First-principles data

r²SCAN+rVV10 predicts that V₇Se₁₂ (space group C2/m, monoclinic) (remark: metallic, and in good metals electrons carry most of the heat) has a Pugh ratio (K/G) of 1.63, a longitudinal elastic wave velocity (vl) of 3.89 km/s, a transverse sound velocity of 2.26 km/s, an average elastic wave velocity vm of 2.51 km/s, a Debye temperature θD of 276 K and a κph,min of 0.64 W/m-K.
r²SCAN+U predicts that MgNiP₂O₇ (space group C2, monoclinic) has a Pugh ratio (K/G) of 2.06, a longitudinal elastic wave velocity (vl) of 7.95 km/s, a transverse sound velocity of 4.32 km/s, an average elastic wave velocity vm of 4.82 km/s, a Debye temperature θD of 653 K and a κph,min of 1.9 W/m-K.
r²SCAN gives Ni₄Rh₄Ga (space group I4/mmm, tetragonal) (remark: metallic, and in good metals electrons carry most of the heat) a Pugh ratio (K/G) of 2.25, a longitudinal elastic wave velocity (vl) of 5.63 km/s, a transverse sound velocity of 2.97 km/s, an average elastic wave velocity vm of 3.32 km/s, a Debye temperature θD of 427 K and a κph,min of 1.2 W/m-K.
r²SCAN gives Pd4InGa3 (space group R3) (remark: metallic, and in good metals electrons carry most of the heat) a Pugh ratio (K/G) of 2.90, a longitudinal elastic wave velocity (vl) of 4.48 km/s, a transverse sound velocity of 2.18 km/s, an average elastic wave velocity vm of 2.45 km/s, a Debye temperature θD of 292 K and a κph,min of 0.79 W/m-K.
r²SCAN+rVV10 gives Ga₂I₃ (space group P2₁/c, monoclinic) a Pugh ratio (K/G) of 1.81, a longitudinal elastic wave velocity (vl) of 2.15 km/s, a transverse sound velocity of 1.21 km/s, an average elastic wave velocity vm of 1.35 km/s, a Debye temperature θD of 121 K and a κph,min of 0.23 W/m-K.
r²SCAN predicts that Cu₂AuGeSe₄ (space group I4̄2m, tetragonal) (remark: metallic, and in good metals electrons carry most of the heat) has a Pugh ratio (K/G) of 3.48, a longitudinal elastic wave velocity (vl) of 3.82 km/s, a transverse sound velocity of 1.74 km/s, an average elastic wave velocity vm of 1.96 km/s, a Debye temperature θD of 208 K and a κph,min of 0.51 W/m-K.
r²SCAN gives Hf₂MnAl₃ (space group R3̄m, rhombohedral) (remark: metallic, and in good metals electrons carry most of the heat) a Pugh ratio (K/G) of 1.22, a longitudinal elastic wave velocity (vl) of 5.60 km/s, a transverse sound velocity of 3.50 km/s, an average elastic wave velocity vm of 3.86 km/s, a Debye temperature θD of 447 K and a κph,min of 1.1 W/m-K.
r²SCAN predicts that ScNbPt₆ (space group P4/mmm, tetragonal) (remark: metallic, and in good metals electrons carry most of the heat) has a Pugh ratio (K/G) of 2.13, a longitudinal elastic wave velocity (vl) of 4.78 km/s, a transverse sound velocity of 2.57 km/s, an average elastic wave velocity vm of 2.87 km/s, a Debye temperature θD of 341 K and a κph,min of 0.88 W/m-K.
r²SCAN gives double perovskite strontium copper tellurate a Pugh ratio (K/G) of 2.41, a longitudinal elastic wave velocity (vl) of 5.80 km/s, a transverse sound velocity of 3.00 km/s, an average elastic wave velocity vm of 3.36 km/s, a Debye temperature θD of 430 K and a κph,min of 1.2 W/m-K. As measured, it has a Debye temperature of 381 K (polycrystal, calorimetric, T^3 term of the heat capacity below 10 K).
r²SCAN gives Sc₁₂In₃Al (space group P4/mmm, tetragonal) (remark: metallic, and in good metals electrons carry most of the heat) a Pugh ratio (K/G) of 1.49, a longitudinal elastic wave velocity (vl) of 5.49 km/s, a transverse sound velocity of 3.27 km/s, an average elastic wave velocity vm of 3.62 km/s, a Debye temperature θD of 379 K and a κph,min of 0.83 W/m-K.
r²SCAN gives NbV5Ir2 (space group P-4m2) (remark: metallic, and in good metals electrons carry most of the heat) a Pugh ratio (K/G) of 1.98, a longitudinal elastic wave velocity (vl) of 6.23 km/s, a transverse sound velocity of 3.42 km/s, an average elastic wave velocity vm of 3.82 km/s, a Debye temperature θD of 470 K and a κph,min of 1.2 W/m-K.
r²SCAN gives Mg₃TiTa₃N₈ (space group R3̄m, rhombohedral) (remark: metallic, and in good metals electrons carry most of the heat) a Pugh ratio (K/G) of 1.41, a longitudinal elastic wave velocity (vl) of 7.10 km/s, a transverse sound velocity of 4.29 km/s, an average elastic wave velocity vm of 4.74 km/s, a Debye temperature θD of 637 K and a κph,min of 1.8 W/m-K.
r²SCAN predicts that BaLu₂Si₃O₁₀ (space group P2₁/m, monoclinic) has a Pugh ratio (K/G) of 2.18, a longitudinal elastic wave velocity (vl) of 5.52 km/s, a transverse sound velocity of 2.95 km/s, an average elastic wave velocity vm of 3.29 km/s, a Debye temperature θD of 414 K and a κph,min of 1.1 W/m-K.
r²SCAN predicts that cubic BaOsO₃ (remark: metallic, and in good metals electrons carry most of the heat) has a Pugh ratio (K/G) of 1.96, a longitudinal elastic wave velocity (vl) of 5.87 km/s, a transverse sound velocity of 3.23 km/s, an average elastic wave velocity vm of 3.60 km/s, a Debye temperature θD of 455 K and a κph,min of 1.2 W/m-K.
r²SCAN gives TbAuSn (space group P63mc) (remark: metallic, and in good metals electrons carry most of the heat) a Pugh ratio (K/G) of 1.83, a longitudinal elastic wave velocity (vl) of 3.67 km/s, a transverse sound velocity of 2.07 km/s, an average elastic wave velocity vm of 2.30 km/s, a Debye temperature θD of 239 K and a κph,min of 0.53 W/m-K.
r²SCAN predicts that ScPt₉Al₂ (space group P4/mmm, tetragonal) (remark: metallic, and in good metals electrons carry most of the heat) has a Pugh ratio (K/G) of 2.49, a longitudinal elastic wave velocity (vl) of 4.63 km/s, a transverse sound velocity of 2.36 km/s, an average elastic wave velocity vm of 2.65 km/s, a Debye temperature θD of 319 K and a κph,min of 0.85 W/m-K.
r²SCAN gives Zr₅Ge₂Te (space group I4/mcm, tetragonal) (remark: metallic, and in good metals electrons carry most of the heat) a Pugh ratio (K/G) of 1.60, a longitudinal elastic wave velocity (vl) of 5.64 km/s, a transverse sound velocity of 3.29 km/s, an average elastic wave velocity vm of 3.65 km/s, a Debye temperature θD of 397 K and a κph,min of 0.91 W/m-K.
r²SCAN gives V₂Co₃Ir₃ (space group Pmmm, orthorhombic) (remark: metallic, and in good metals electrons carry most of the heat) a Pugh ratio (K/G) of 1.52, a longitudinal elastic wave velocity (vl) of 5.68 km/s, a transverse sound velocity of 3.37 km/s, an average elastic wave velocity vm of 3.73 km/s, a Debye temperature θD of 478 K and a κph,min of 1.3 W/m-K.
r²SCAN gives La₂Mg₄CoCu (space group Amm2, orthorhombic) (remark: metallic, and in good metals electrons carry most of the heat) a Pugh ratio (K/G) of 1.81, a longitudinal elastic wave velocity (vl) of 4.23 km/s, a transverse sound velocity of 2.38 km/s, an average elastic wave velocity vm of 2.65 km/s, a Debye temperature θD of 278 K and a κph,min of 0.62 W/m-K.
r²SCAN predicts that SrCoZn₃ (space group Pm3̄m, cubic) (remark: metallic, and in good metals electrons carry most of the heat) has a Pugh ratio (K/G) of 2.28, a longitudinal elastic wave velocity (vl) of 4.24 km/s, a transverse sound velocity of 2.23 km/s, an average elastic wave velocity vm of 2.49 km/s, a Debye temperature θD of 274 K and a κph,min of 0.66 W/m-K.
r²SCAN+U gives Co₂(SeO₃)F₂ (space group Pnma, orthorhombic) a Pugh ratio (K/G) of 1.91, a longitudinal elastic wave velocity (vl) of 5.35 km/s, a transverse sound velocity of 2.97 km/s, an average elastic wave velocity vm of 3.31 km/s, a Debye temperature θD of 428 K and a κph,min of 1.2 W/m-K.
r²SCAN+rVV10 predicts that calcium phosphide (space group C2/m, monoclinic) has a Pugh ratio (K/G) of 1.87, a longitudinal elastic wave velocity (vl) of 5.81 km/s, a transverse sound velocity of 3.25 km/s, an average elastic wave velocity vm of 3.61 km/s, a Debye temperature θD of 359 K and a κph,min of 0.76 W/m-K.
r²SCAN gives YbMgSn (space group P-62m) a Pugh ratio (K/G) of 1.30, a longitudinal elastic wave velocity (vl) of 3.81 km/s, a transverse sound velocity of 2.35 km/s, an average elastic wave velocity vm of 2.59 km/s, a Debye temperature θD of 261 K and a κph,min of 0.54 W/m-K.
r²SCAN gives SrMgAgAu₂ (space group I4̄m2, tetragonal) (remark: metallic, and in good metals electrons carry most of the heat) a Pugh ratio (K/G) of 3.51, a longitudinal elastic wave velocity (vl) of 3.17 km/s, a transverse sound velocity of 1.44 km/s, an average elastic wave velocity vm of 1.63 km/s, a Debye temperature θD of 170 K and a κph,min of 0.42 W/m-K.
r²SCAN+rVV10 gives La₄PS₃ (space group Pm3̄m, cubic) (remark: metallic, and in good metals electrons carry most of the heat) a Pugh ratio (K/G) of 1.81, a longitudinal elastic wave velocity (vl) of 5.20 km/s, a transverse sound velocity of 2.93 km/s, an average elastic wave velocity vm of 3.26 km/s, a Debye temperature θD of 329 K and a κph,min of 0.70 W/m-K.
r²SCAN predicts that vaterite-type YBO3 (space group C2/c) has a Pugh ratio (K/G) of 1.72, a longitudinal elastic wave velocity (vl) of 8.33 km/s, a transverse sound velocity of 4.76 km/s, an average elastic wave velocity vm of 5.29 km/s, a Debye temperature θD of 711 K and a κph,min of 2.0 W/m-K.
r²SCAN gives ZrFeSb (space group P6₃mc, hexagonal) (remark: metallic, and in good metals electrons carry most of the heat) a Pugh ratio (K/G) of 1.79, a longitudinal elastic wave velocity (vl) of 4.93 km/s, a transverse sound velocity of 2.79 km/s, an average elastic wave velocity vm of 3.10 km/s, a Debye temperature θD of 347 K and a κph,min of 0.82 W/m-K.
r²SCAN+rVV10 gives BaCa₃Se₄ (space group P4/mmm, tetragonal) a Pugh ratio (K/G) of 1.57, a longitudinal elastic wave velocity (vl) of 4.66 km/s, a transverse sound velocity of 2.73 km/s, an average elastic wave velocity vm of 3.03 km/s, a Debye temperature θD of 294 K and a κph,min of 0.60 W/m-K.
r²SCAN predicts that barium orthotellurate (space group R3̄, rhombohedral) has a Pugh ratio (K/G) of 3.84, a longitudinal elastic wave velocity (vl) of 4.45 km/s, a transverse sound velocity of 1.96 km/s, an average elastic wave velocity vm of 2.21 km/s, a Debye temperature θD of 248 K and a κph,min of 0.66 W/m-K.
r²SCAN+rVV10 predicts that YPS4 (space group P-1) has a Pugh ratio (K/G) of 1.84, a longitudinal elastic wave velocity (vl) of 3.67 km/s, a transverse sound velocity of 2.06 km/s, an average elastic wave velocity vm of 2.29 km/s, a Debye temperature θD of 237 K and a κph,min of 0.53 W/m-K.
r²SCAN gives Mg3NiIn3Ge2 (space group P-62m) (remark: metallic, and in good metals electrons carry most of the heat) a Pugh ratio (K/G) of 2.28, a longitudinal elastic wave velocity (vl) of 4.29 km/s, a transverse sound velocity of 2.25 km/s, an average elastic wave velocity vm of 2.52 km/s, a Debye temperature θD of 278 K and a κph,min of 0.67 W/m-K.
r²SCAN gives Sc₂Ni₃Sn₂ (space group R3m, rhombohedral) (remark: metallic, and in good metals electrons carry most of the heat) a Pugh ratio (K/G) of 2.06, a longitudinal elastic wave velocity (vl) of 5.28 km/s, a transverse sound velocity of 2.86 km/s, an average elastic wave velocity vm of 3.19 km/s, a Debye temperature θD of 372 K and a κph,min of 0.94 W/m-K.